Compound  Symmetry  Case  Theory  Remark  Result  lab value
In3GaAl2Sb6  Cm, No. 8  Cm configuration, 67% heteroatomic pairs  HSE06  -  theoretical energy gap 0.87 eV  -
silver bismuth sulfide  P4mm, No. 99  -  PBEsol+D3(BJ)  doubtful: it relaxed to a cell whose proportions differ from the given one's by over 8%  cell volume per atom 21.2 Å3/atom  AgBiS2 (P-3m1): volume = 22.79 Å³/atom (diffraction)
BeSe2  Pnnm  at 4 GPa  PBE0  -  theoretical minimum direct band gap 1.976 eV  -
PdAlSn  R3m, No. 160  -  r2SCAN  -  theoretical energy gap 0.00 eV  -
ScCrIr6  P4/mmm, No. 123  -  PBEsol  without LO-TO splitting  top zone-centre optical mode 293 1/cm  -
ZrFePt4  F-43m, No. 216  -  EAM (force field)  -  Hill shear modulus 53.60 GPa; isotropic Young's modulus in the Voigt–Reuss–Hill (VRH) scheme 147.8 GPa; elastic tensor component C11 278.1 GPa; elastic tensor component C12 166.6 GPa; elastic tensor component C44 52.21 GPa; Poisson's ratio (Hill) 0.379  -
GeH3BCl5PSi  P21/m, No. 11  at 1 gigapascals  HSE06+D3(BJ)  doubtful  direction-averaged hole mass mh (harmonic mean) 1.750 m₀  -
Hg3SnSe2Br6  C2/m, No. 12  -  r2SCAN  -  formation energy per atom -0.66 eV per atom  -
Sr2IrO4  I4/mmm  -  r²SCAN+D3(BJ)  -  net magnetization 0.13 Bohr magnetons per atom  Sr2IrO4 (I41/acd): saturation moment per atom = 0.0071 μB (polycrystal, 5 K, weak ferromagnet, value at 70 kOe, magnetometry)
Ta4Mn  I4/m, No. 87  -  PET-OMat-S (machine-learned potential)  -  elastic tensor component C44 57.08 GPa; Poisson's ratio (Hill) 0.367; polycrystalline longitudinal sound velocity 4.230 km s⁻¹; polycrystalline shear wave velocity 1.938 km s⁻¹; Debye temperature ΘD from the average sound velocity 253.8 K  -
Ni3Te4  C2/m  -  rMS-RPBEl  -  electronic density of states near the Fermi level (within about 0.2 eV) 0.570 states/eV per atom  -
Ag4AlGaB2S8  C2, No. 5  -  SCAN+rVV10  -  average electron effective mass 0.23 m₀  -